DFT results

When wurtzite copper hydride (-2% biaxial strain in the (10-10) plane) is calculated with DFT-PBEsol, the E_strained − E_unstrained is 3.099 meV per atom and the average in-plane stress (tensile positive) is -2.958 GPa.

We ran DFT (LDA) on gold and found that its C44 is 55.14 GPa, its isotropic Poisson ratio (VRH) is 0.423, its aggregate compressional wave velocity V_P is 3.458 km s⁻¹, its transverse elastic wave velocity in the polycrystal is 1.264 km s⁻¹ and its Debye temperature derived from elastic moduli is 166.8 K. In experiments on it, the C44 is 42 GPa (fcc, 298 K), the Poisson's ratio is 0.41 (293 K), the longitudinal speed of sound is 3240 m/s (293 K, hard-drawn), the transverse speed of sound is 1.18 km/s and the Debye temperature is 165 K (fcc).

When rhombohedral Ge3N8Zr3 (space group No. 146) is calculated with GLLB-SC, the electron effective mass m* is 0.89 m_0.

When 3R-tungsten disulfide (space group No. 160) (-1.2% biaxial strain in the (0001) plane) is calculated with HSE06@PBE, the calculated minimum direct band gap is 2.665 eV. Experimentally, unstrained WS2 (3R, R3m) has a smallest direct gap of 2.06 eV (77 K, A exciton transition energy, exciton binding not added).

When orthorhombic AlAsGaP (space group No. 26) (at 1 GPa) is calculated with PBE+D3, the average volume per atom is 21.7 A^3/atom.

We ran PET-OMat-S (machine-learned potential) on trigonal As2Ga2InP (space group No. 156) and found that its enthalpy of formation is -0.30 eV atom⁻¹.

When tetragonal O6SnSr2Ta (space group No. 123) is calculated with MACE-MPA-0 (machine-learned potential), the isotropic shear modulus μ (Hill approximation) is 68.97 GPa, the VRH-averaged elastic modulus E is 165.8 GPa, the C11 is 235.5 GPa, the C12 is 40.11 GPa, the C13 is 28.33 GPa and the C33 is 179.5 GPa.

We ran DFT-PBEsol on K2BiSbF12 (space group Cmmm) (+3% uniaxial strain along [100]) and found that its unit-cell edge length a is 7.699 Å, its length of lattice vector b is 7.514 Å, its c lattice constant is 9.835 Å, its density is 3.718 g/cm3, its average nearest-neighbor distance is 2.040 Å and its shortest K–X distance (X in the first shell) is 2.590 Å.

We ran DFT (LDA) on orthorhombic GeSc2Se2Te2 (space group No. 44) (-1% biaxial strain in the (001) plane) (remark: doubtful: the gap is so narrow that the bands may be crossed or inverted) and found that its calculated minimum direct band gap is 0.101 eV.

We ran DFT-PBEsol on a sheet of TiSnSe4 (+1% biaxial strain in its plane) and found that its E_strained − E_unstrained is 1.343 meV per atom and its average in-plane stress (tensile positive) is 0.731 N/m.

We ran DFT (LDA) on rhombohedral C5Nb4V (space group No. 166) (at 6 GPa) and found that its density of states within about 0.2 eV of the Fermi energy is 0.415 states/eV per atom.

When LiSbS2 (space group P4/mmm) is calculated with PET-MAD-S 1.6+D3(BJ) (machine-learned potential), the enthalpy of formation is -0.80 eV atom⁻¹.

We ran EAM (force field) on monoclinic Ni2PdPt (space group No. 12) and found that its average volume per atom is 12.8 A^3/atom.

We ran DFT-PBEsol on gallium arsenide and found that its average volume per atom is 23.2 A^3/atom. Experimentally, it has a volume of 22.59 Å³/atom (diffraction).

When trigonal AgB2LiSi2 (space group No. 164) (at 6 GPa) is calculated with DFT-PBE, the average volume per atom is 12.6 A^3/atom.

We ran rev-vdW-DF2 on rhombohedral silver aluminum telluride (space group No. 160) (on the lattice of AgGaTe2) and found that its average nearest-neighbor distance is 2.794 Å and its ⟨d⟩ from the Al site to its 6 NNs is 2.813 Å.